Simulation summary

compound & space group & experiment & method & result \\
\hline
monoclinic ordered SnSe1.5Te0.5 & Cc & - & rev-vdW-DF2 & density 6.033 g/cm³; mean distance to the nearest neighbour 2.779 Å; lattice constant a 12.96 Å; lattice constant b 7.911 Å; lattice constant c 6.837 Å; β of the conventional cell 109.0 ° \\
Ti4TaNbP2 & Amm2 & - & r²SCAN & density 7.063 g/cm³; mean distance to the nearest neighbour 2.522 Å; lattice constant a 7.684 Å; lattice constant b 3.420 Å; lattice constant c 9.433 Å; mean distance from Ta to its 15 nearest neighbours 3.002 Å \\
cubic Zn3CuO4 & Pm-3m & - & PBEsol & density 6.996 g/cm³; mean distance to the nearest neighbour 2.126 Å; lattice constant a 4.251 Å; mean distance from Zn to its 6 nearest neighbours 2.126 Å; mean distance from Cu to its 6 nearest neighbours 2.126 Å \\
monoclinic ordered Ta0.5Nb0.5I3Br & C2 & - & HSE06+D3 & density 5.498 g/cm³; mean distance to the nearest neighbour 2.671 Å; lattice constant a 13.42 Å; lattice constant b 7.522 Å; lattice constant c 9.451 Å; β of the conventional cell 130.8 ° \\
Cd2Zn3Hg3S6Se2 & P1 & - & PBEsol & density 6.036 g/cm³; mean distance to the nearest neighbour 2.406 Å; lattice constant a 7.772 Å; lattice constant b 7.787 Å; lattice constant c 8.104 Å; mean distance from Zn to its 4 nearest neighbours 2.373 Å \\
orthorhombic Ag2Cu2Pd & Amm2 & - & r²SCAN & density 10.26 g/cm³; mean distance to the nearest neighbour 2.668 Å; lattice constant a 3.905 Å; lattice constant b 3.912 Å; lattice constant c 19.03 Å; mean distance from Cu to its 12 nearest neighbours 2.710 Å \\
cubic CsKSiF6 & F-43m & - & PBEsol & density 3.331 g/cm³; mean distance to the nearest neighbour 2.008 Å; lattice constant a 8.556 Å; mean distance from K to its 12 nearest neighbours 3.055 Å; mean distance from Cs to its 12 nearest neighbours 3.055 Å \\
Ba2In5Ga3 & P-4m2 & - & r²SCAN & density 6.457 g/cm³; mean distance to the nearest neighbour 2.969 Å; lattice constant a 4.826 Å; lattice constant c 11.68 Å; mean distance from Ga to its 4 nearest neighbours 2.772 Å \\
orthorhombic Ti3Co2IrRh3Al3 & Imm2 & - & r²SCAN & density 8.671 g/cm³; mean distance to the nearest neighbour 2.562 Å; lattice constant a 4.084 Å; lattice constant b 12.25 Å; lattice constant c 6.457 Å; mean distance from Ir to its 12 nearest neighbours 2.725 Å \\
triclinic ordered Cs0.75Rb0.25BiH & P1 & - & PBEsol & density 5.351 g/cm³; mean distance to the nearest neighbour 2.235 Å; lattice constant a 7.311 Å; lattice constant b 7.893 Å; lattice constant c 7.896 Å; mean distance from Cs to its 3 nearest neighbours 3.150 Å \\
Pt4Se3S & Pm-3m & - & r²SCAN & density 12.41 g/cm³; mean distance to the nearest neighbour 2.599 Å; lattice constant a 5.198 Å; mean distance from S to its 6 nearest neighbours 2.599 Å; mean distance from Se to its 6 nearest neighbours 2.599 Å \\
triclinic ordered Ru2Ta0.5Nb1.5C3 & P1 & - & r²SCAN & density 9.345 g/cm³; mean distance to the nearest neighbour 2.089 Å; lattice constant a 5.395 Å; lattice constant b 6.127 Å; lattice constant c 6.130 Å; mean distance from Ta to its 5 nearest neighbours 2.220 Å \\
triclinic ordered Ba2Zn0.75Hg0.25O3 & P1 & - & HSE06 & density 6.497 g/cm³; mean distance to the nearest neighbour 2.229 Å; lattice constant a 5.947 Å; lattice constant b 6.433 Å; lattice constant c 12.63 Å; mean distance from Zn to its 4 nearest neighbours 1.999 Å \\
monoclinic CaPbSn2TeS3 & C2/m & - & r²SCAN & density 5.373 g/cm³; mean distance to the nearest neighbour 2.991 Å; lattice constant a 14.74 Å; lattice constant b 8.543 Å; lattice constant c 8.514 Å; β of the conventional cell 125.2 ° \\
monoclinic ordered MgCu2Si0.5Ge0.5S3Se & Cm & - & HSE06 & density 3.925 g/cm³; mean distance to the nearest neighbour 2.268 Å; lattice constant a 10.57 Å; lattice constant b 7.756 Å; lattice constant c 7.784 Å; β of the conventional cell 90.50 ° \\
monoclinic ordered ScTiNi4Al1.5Ga0.5 & Cm & - & r²SCAN & density 6.104 g/cm³; mean distance to the nearest neighbour 2.457 Å; lattice constant a 17.13 Å; lattice constant b 4.022 Å; lattice constant c 6.968 Å; β of the conventional cell 114.0 ° \\
orthorhombic Ba4PBr5 & Immm & - & HSE06 & density 4.051 g/cm³; mean distance to the nearest neighbour 3.244 Å; lattice constant a 4.871 Å; lattice constant b 8.869 Å; lattice constant c 18.59 Å; mean distance from Ba to its 6 nearest neighbours 3.298 Å \\
tetragonal LaPrMo4Si4C2 & I4/mmm & - & r²SCAN & density 6.793 g/cm³; mean distance to the nearest neighbour 2.327 Å; lattice constant a 5.985 Å; lattice constant c 10.92 Å; mean distance from La to its 2 nearest neighbours 2.737 Å; mean distance from Pr to its 2 nearest neighbours 2.722 Å \\
monoclinic YScTa2O8 & P2 & - & r²SCAN & density 7.054 g/cm³; mean distance to the nearest neighbour 1.968 Å; lattice constant a 4.973 Å; lattice constant b 5.686 Å; lattice constant c 5.201 Å; β of the conventional cell 93.24 ° \\
monoclinic arsenic triselenide & C2/m & a = 13.37, b = 3.73, c = 9.31 Å (powder, diffraction, on the paper's own axes); As2Se3 (amorphous): density 4.62 g/cm³ (290 K) & HSE06+D3 & density 5.236 g/cm³; mean distance to the nearest neighbour 2.404 Å; lattice constant a 13.57 Å; lattice constant b 3.690 Å; lattice constant c 10.58 Å; β of the conventional cell 112.1 ° \\
SnC3Si12 & Fmm2 & - & r²SCAN & density 3.092 g/cm³; mean distance to the nearest neighbour 2.138 Å; lattice constant a 7.195 Å; lattice constant b 7.243 Å; lattice constant c 20.27 Å; mean distance from C to its 4 nearest neighbours 2.028 Å \\
triclinic NiPd7Cu2Ag2 & P1 & - & PBEsol & density 11.26 g/cm³; mean distance to the nearest neighbour 2.630 Å; lattice constant a 4.720 Å; lattice constant b 5.969 Å; lattice constant c 6.641 Å; mean distance from Pd to its 12 nearest neighbours 2.717 Å \\
orthorhombic Hf5WCu2 & Fmmm & - & PBEsol & density 13.86 g/cm³ \\
monoclinic Hf3Cd2HgGa6 & C2/m & - & r²SCAN & density 10.63 g/cm³; mean distance to the nearest neighbour 2.904 Å; lattice constant a 10.01 Å; lattice constant b 5.993 Å; lattice constant c 7.197 Å; β of the conventional cell 93.22 ° \\